Task: estimate the GGA-PBEsol result for NbTiMo2 (Imm2).
Answer: volume 15.9 Å³ per atom

Q: What does r²SCAN give for Ag2Pt3Zn (P4/mmm)?
A: The volume is 15.5 Å³ per atom.

Q: What does r²SCAN give for MgZnHg₄Se₄Te₂ (Cm) (at 4 GPa)?
A: The volume is 27.6 Å³ per atom.

Task: estimate the r²SCAN result for YScV₂O₈ (I4̄).
Answer: volume 11.1 Å³ per atom

Q: What does LDA give for Cu₅In (C2/m) (biaxial ε∥ = +3%, (001) plane)?
A: The volume is 12.8 Å³ per atom.

Task: estimate the MACE-MPA-0 (machine-learned potential) result for AlLaSn (P4/nmm).
Answer: volume 26.9 Å³ per atom

Q: What does SevenNet-l3i5 (machine-learned potential) give for CaRuPb2O6 (R-3)?
A: The volume is 14.5 Å³ per atom.

Q: What does GGA-PBEsol give for Nb5CN4 (P-6m2)?
A: The volume is 10.8 Å³ per atom.

Q: What does r2SCAN+rVV10 give for A15 Ta₃Pt?
A: The volume is 17.2 Å³ per atom.

Task: estimate the GGA-PBEsol result for Ga₂BP₃ (I4̄m2).
Answer: volume 17.0 Å³ per atom

Task: estimate the optPBE-vdW result for Y3AsS2 (P-3m1).
Answer: volume 22.6 Å³ per atom

Task: estimate the HSEsol result for hcp silver (biaxial ε∥ = +1%, (112̄0) plane).
Answer: volume 17.1 Å³ per atom
In experiments on unstrained Ag (P63/mmc), the volume is 17.81 Å³/atom (diffraction).

Q: What does GGA-PBEsol give for SiC (silicon carbide) (Imm2) (at 10 GPa)?
A: The volume is 10.4 Å³ per atom.
As measured, SiC (27-layer polytype, R3m) at ambient pressure has a volume of 10.34 Å³/atom (diffraction).

Q: What does HSE give for ScInS₂ (R3m)?
A: The volume is 22.8 Å³ per atom.

Q: What does PET-OMAD-S (machine-learned potential) give for Ga3Al2P2Sb3 (R3m) (+0.5% biaxial strain in the (0001) plane)?
A: The volume is 25.2 Å³ per atom.

Q: What does GGA-PBEsol give for Ti₂VMoC₄ (R3m)?
A: The volume is 9.6 Å³ per atom.